First-principles data

With HSE06, we obtain for WTa5Ti2 [P-4m2, no. 115] a mean atomic volume of 17.6 Å^3/atom.

With r²SCAN, we obtain for RuAl2 [I4/mmm, no. 139] (-0.75% biaxial strain in the (100) plane) a mean atomic volume of 13.6 Å^3/atom.

With PBEsol, we obtain for LaBi2O4I [P4/mmm, no. 123] a mean atomic volume of 19.0 Å^3/atom. Measurements on it find a volume of 19.32 Å³/atom (diffraction).

Calculations on LiAg2SbSe4 [I-4, no. 82] with PBEsol yield a mean atomic volume of 25.9 Å^3/atom.

With SevenNet-l3i5 (machine-learned potential), we obtain for ScInPbCl6 [P312, no. 149] a mean atomic volume of 33.3 Å^3/atom.

Calculations on In3AlGaPAs4 [C2] (-3% biaxial strain in the (100) plane) with HSE06 (remark: doubtful: the cell may not be fully relaxed) yield a mean atomic volume of 24.5 Å^3/atom.

Calculations on ZrMnPd6 [P4/mmm, no. 123] with MACE-MPA-0 (machine-learned potential) yield a mean atomic volume of 16.0 Å^3/atom.

Calculations on Hf2Co2Ag [P4/mbm, no. 127] with r2SCAN+rVV10 yield a mean atomic volume of 15.6 Å^3/atom.

With r²SCAN, we obtain for ordered Ba0.25Ca0.75S [P4/mmm, no. 123] a mean atomic volume of 26.1 Å^3/atom.

Calculations on D019 WIr3 (+0.8% biaxial strain in the (11-20) plane) with MACE-MPA-0 (machine-learned potential) yield a mean atomic volume of 14.8 Å^3/atom. In the lab, unstrained WIr3 (P63/mmc) shows a volume of 14.35 Å³/atom (diffraction).

Calculations on YPd5Te [P4/mmm, no. 123] with BEEF-vdW yield a mean atomic volume of 19.2 Å^3/atom.

With r²SCAN, we obtain for SrCaIrPtSn4 [Amm2] (-0.5% biaxial strain in the (001) plane) a mean atomic volume of 23.5 Å^3/atom.

Calculations on Pb2Mg3S4Se [R3m] with PBEsol yield a mean atomic volume of 27.2 Å^3/atom.

Calculations on NbMo [R-3m] with PET-OMAD-S (machine-learned potential) yield a mean atomic volume of 16.8 Å^3/atom.

Calculations on Ba3MgRh2O8 [P-3m1, no. 164] with PBEsol yield a mean atomic volume of 15.0 Å^3/atom.

With PBEsol, we obtain for K2ZrPoO6 [P4/mmm] (P4/mmm order with 67% unlike pairs) a mean atomic volume of 14.1 Å^3/atom.

With SevenNet-l3i5+D3(BJ) (machine-learned potential), we obtain for ordered HgSe0.5Te0.5 [C2, no. 5] a mean atomic volume of 32.2 Å^3/atom.

With LDA, we obtain for Ag2Te3 [R-3m, no. 166] a mean atomic volume of 24.7 Å^3/atom.

With r²SCAN, we obtain for Ca2Ni6Cu3Ag [Imm2, no. 44] (-1.5% uniaxial strain along [001]) a mean atomic volume of 14.3 Å^3/atom.

With MS-PBEl, we obtain for CaB2O4 [Cccm] a mean atomic volume of 10.0 Å^3/atom. Experiment gives CaB2O4 (Pccn) a volume of 10.35 Å³/atom (diffraction).

With HSE06, we obtain for MoP2 [Cmc2_1, no. 36] a mean atomic volume of 14.4 Å^3/atom.

Calculations on PtPd6Cd [P4/mmm, no. 123] with r²SCAN yield a mean atomic volume of 15.5 Å^3/atom.

With r2SCAN+D3(BJ), we obtain for C9H5N [P-1] (at 1 GPa) a mean atomic volume of 10.0 Å^3/atom. When C9H5N (P-1) at ambient pressure is measured, the volume is 11.28 Å³/atom (120 K, diffraction).

Calculations on COSe [R3m, no. 160] (at 4 GPa) with rev-vdW-DF2 yield a mean atomic volume of 17.7 Å^3/atom.